DFT results

[DFT (r2SCAN)] Sn2Ta (P6_222): N(E) within ~0.2 eV of EF = 0.477 states/eV per atom
[r2SCAN+SOC] In2PSb (P3m1): N(E) within ~0.4 eV of EF = 0.047 states/eV per atom
[hybrid DFT (HSE06)] Al3Ta2 (Fdd2): calculated bandgap energy = 0.0 eV
[DFT (LDA)] CrSi (P4/nmm), (110) surface plane, d_slab = 10.6 Å: E_vac − EF = 4.8 eV [lab value: CrSi (P213): work function 3.47 eV (298 K)]
[hybrid DFT (HSE06)] cubic Laves phase Co2Ta, Al_Co, substitution level 1/16 (remark: doubtful: the run may have ended in a false, metastable or unconverged electronic or spin state): N(E) within ~0.4 eV of EF = 0.522 states/eV per atom, spin polarisation near the Fermi level = 13.11 %, total magnetization of the cell = 33.28 μ_B, largest atomic spin magnetic moment = 2.209 μ_B
[PBEsol+D3(BJ)-ATM] NpSb (Fm-3m), (001) surface plane, d_slab = 18.4 Å: calculated bandgap energy = 0.0 eV
[DFT-PBEsol] Zn2RhTi3 (P4mm), C_i⁰, 24-atom supercell, referenced to the pure elements: formation energy E_f = -0.1 eV
[DFT (LDA)] stannite HgCu2GeTe4 (I-42m), (100) surface plane, d_slab = 9.2 Å: valence band maximum below the vacuum level = 5.0 eV
[HISS] Ta2NiSe6, P_Se (site 2 of 3) in a sheet, substitution level 1/18 (remark: doubtful): E_vac − EF = 5.9 eV
[DFT (r2SCAN)] Tl5LaTe4 (C2/m), (010) surface plane, d_slab = 6.9 Å: valence band maximum below the vacuum level = 4.4 eV
[TM] PtRh2Ru (P4mm): N(E) within ~0.2 eV of EF = 1.186 states/eV per atom, average band velocity magnitude at EF = 4.350 10⁵ m/s
[OFR2] Heusler Co2FeGe: N(E) within ~0.4 eV of EF = 0.852 states/eV per atom, largest atomic spin magnetic moment = 2.958 μ_B
[DFT (LDA)] CdZn4SeS3Te (C2): calculated bandgap energy = 0.4 eV
[hybrid DFT (HSE06)] GaSc3 (P6_3/mmc): N(E) within ~0.2 eV of EF = 1.265 states/eV per atom
[DFT-PBEsol] Zn2Hg3Te5 (C2), (100) surface plane, d_slab = 5.0 Å: electron affinity (EA) = 3.3 eV
[rev-vdW-DF2] Au3Na2KP2 (R-3m), V_Na⁰, 32-atom supercell, referenced to the pure elements (remark: doubtful: it includes the strain energy of another functional's geometry): formation energy E_f = 1.4 eV
[PBEsol+DMFT] Mg4CuSe5 (Immm): long-time d-shell moment in the paramagnet (maximum over sites) = 0.038 μ_B, maximum short-time (τ = 0) d-shell moment = 0.427 μ_B, quasiparticle mass enhancement = 1.014
[DFT-PBEsol] Re2K4OCl10 (Fmmm), Al_Re, substitution level 1/4 (remark: not the ground state): total magnetization of the cell = 2 μ_B
[DFT-PBEsol] Ga2AuAg7Sb (Cm): calculated bandgap energy = 0.0 eV
[hybrid DFT (HSE06)] PtCsF6, (11-20) thin film, film thickness ~8 Å, plane indexed on the ordered lattice, Cl replacing the outermost F atoms: N(E) within ~0.2 eV of EF = 0.481 states/eV per atom
[DFT-PBEsol] Zr2BTe (P6_3/mmc), (11-20) surface plane, d_slab = 9.0 Å: specific surface energy = 1.9 J/m^2
[DFT (r2SCAN)] ScMnGe (P-62m), (10-10) surface, 5.6 Å film (remark: doubtful): E_vac − EF = 3.4 eV
[SevenNet-0 (machine-learned potential)] BeSrAsH (P3m1): compression modulus = 67 GPa
[SCAN] ε-InSe (P-6m2), sheet, 3 layers: calculated bandgap energy = 1.1 eV [lab value: InSe (P-6m2): optical gap 1.9 eV (film, 2 layers, 300 K, photoluminescence)]
[DFT (r2SCAN)] Pd4PtRh (C2/m), (001) surface plane, d_slab = 12.6 Å: average distance from each atom to its closest neighbor = 2.661 Å, separation of the film's two opposite outermost atomic planes = 11.95 Å, minimum interatomic distance = 2.626 Å
[SevenNet-l3i5 (machine-learned potential)] Cu3Ni2Y2 (C2/m), (100) surface plane, d_slab = 8.8 Å: specific surface energy = 1.0 J/m^2
[HISS] PtFeTa4 (P4/mcc): N(E) within ~0.4 eV of EF = 0.597 states/eV per atom
[DFT (r2SCAN)] Cs2PdH2 (I4/mmm), neutral H vacancy, 25-atom cell: average outward breathing displacement of the defect's nearest neighbours = 0.032 Å, maximum change in position of a host atom = 0.045 Å
[PET-OMat-S (machine-learned potential)] Cu4Pt3 (I4/mmm): compression modulus = 181 GPa
[DFT (r2SCAN)] CrVB2 (Amm2), Ti_V, substitution level 1/7: N(E) within ~0.4 eV of EF = 0.475 states/eV per atom
[HSE12s] MoSnPtS6 (P312), two-dimensional structure, thickness of 2 layers: electron affinity (EA) = 5.5 eV
[DFT-PBEsol] Mg6Cd2Zn4Te3S9 (Pm): electron band mass = 0.16 m_e